Simulation summary

[hybrid DFT (HSE06)] LaNi in Cmcm: lattice constant a = 3.796 Å, lattice parameter b = 11.061 Å, c-axis length = 4.373 Å; vs measured: a = 3.907, b = 10.81, c = 4.396 Å (on the paper's own axes)
[RPA] γ-CuTi-type TiAg, based on the r2SCAN crystal structure (remark: from hcp Ti): heat of formation = -0.05 eV per atom; vs measured: formation enthalpy = -3.199 kJ/mol (powder, direct synthesis calorimetry)
[revPBE+D3] Ti₂CS in P6₃/mmc, No. 194: speed of sound for longitudinal waves = 9.12 km s⁻¹, transverse sound velocity = 5.61 km s⁻¹, Debye temperature TD = 806 K; vs measured: longitudinal speed of sound = 8200 m/s (polycrystal), transverse speed of sound = 5200 m/s (polycrystal), Debye temperature = 745 K (hexagonal 211 MAX phase, ceramic, 300 K, from elastic constants, ultrasonic time-of-flight)
[r²SCANh] rhombohedral diantimony tritelluride: polycrystalline shear modulus G = 12.9 GPa, isotropic modulus of elasticity E = 32.2 GPa, aggregate Poisson's ratio = 0.251, c11 = 70.5 GPa, c12 = 18.6 GPa, c13 = 10.3 GPa; vs measured: shear modulus = 18 GPa (polycrystal, 300 K, resonant ultrasound), Young's modulus = 45 GPa (polycrystal, 300 K, resonant ultrasound)
[PBE+D3] cobalt triphosphide skutterudite: heat of formation = -0.61 eV per atom; vs measured: formation enthalpy = -48.9 kcal/mol (298 K)
[an optimally tuned hybrid with spin-orbit coupling] Ga₄SnS₇ in Pc, No. 7, based on the r2SCAN crystal structure: calculated minimum vertical gap between the valence and conduction bands = 3.98 eV; vs measured: band gap = 3.1 eV (monoclinic)
[RPBE] magnetite (triiron tetraoxide): heat of formation = -1.16 eV per atom; vs measured: formation enthalpy = -1118 kJ/mol (cubic)
[revPBE+D3] CdI2-type cobaltous bromide (remark: D3 may have made this false; in its own antiferromagnetic order): net magnetization = 0.00 μB per atom
[r²SCAN+D3] In₂BP₃O₁₂ in P6₃/m, No. 176: lattice constant a = 8.166 Å, c-axis length = 7.771 Å; vs measured: a = 8.17, c = 7.737 Å (293 K, diffraction)
[r²SCANh] BiMn2O5 in Pbam: μ_spin(Mn) = 3.25 μB
[r²SCAN+D3] K₂Mn(SO₄)₂·2H₂O in P1̄, No. 2 (remark: D3 may have made this false; in its own antiferromagnetic order): net magnetization = 0.00 μB per atom
[HSE06+D3] KAg11V4O16 in Pbca: calculated minimum vertical gap between the valence and conduction bands = 2.17 eV
[DFT (r2SCAN)] lithium metagermanate (Li₂GeO₃) in Cmc2₁, No. 36: total (electronic + ionic) dielectric constant = 6.4; vs measured: static permittivity = 6.36 (powder, Hakki-Coleman microwave resonator)
[BEEF-vdW] gaspéite (nickelous carbonate): lattice constant a = 4.666 Å, c-axis length = 15.032 Å; vs measured: a = 4.598, c = 14.723 Å (calcite type, 299 K, X-ray diffraction)
[r²SCAN, Reuss's bound at 300 K] V₂GeC in P6₃/mmc, No. 194: K0 = 188 GPa; vs measured: bulk modulus = 165 GPa (MAX phase)
[revTPSS] triiron aluminide (Fe₃Al) in Fm3̄m, No. 225: μ_spin(Fe) = 2.39 μB; vs measured: ordered moment = 2.14 μB (D03, for Fe, the other Fe site, not Fe1)
[RPBE] Co2TiSi in Fm-3m: lattice constant a = 5.793 Å; vs measured: a = 5.733 Å (L2_1 Heusler, 300 K)
[BEEF-vdW, with its ensemble's spread] C14 ScFe₂ in P6₃/mmc, No. 194: heat of formation = -0.24 eV per atom
[PBE0] tin hexaselenohypodiphosphate (Sn₂P₂Se₆) in P2₁/c, No. 14, cell and ions relaxed in r2SCAN+rVV10: calculated minimum vertical gap between the valence and conduction bands = 2.52 eV; vs measured: band gap = 1.73 eV (single crystal)
[optB88-vdW] LiFePO4 in Pnma: lattice constant a = 10.309 Å, lattice parameter b = 6.010 Å, c-axis length = 4.700 Å; vs measured: a = 10.337, b = 6.011, c = 4.695 Å (olivine, Pnma setting, X-ray powder diffraction, on the paper's own axes)
[revPBE] Cu₆Sn₅ in C2/c, No. 15: heat of formation = 0.00 eV per atom; vs measured: formation enthalpy = -77.4 kJ/mol (η', 298 K)
[r²SCANh] Li₂In₂SiSe₆ in Cc, No. 9: heat of formation = -0.94 eV per atom
[rVV10] uranium diarsenide (UAs₂) in P4/nmm, No. 129 (remark: in its own antiferromagnetic order): net magnetization = 0.00 μB per atom
[DFT-LDA] rock-salt strontium monoselenide in Fm3̄m, No. 225: polycrystalline shear modulus G = 31.5 GPa, isotropic modulus of elasticity E = 78.2 GPa, aggregate Poisson's ratio = 0.239, c11 = 120 GPa, c12 = 15.2 GPa, c13 = 15.2 GPa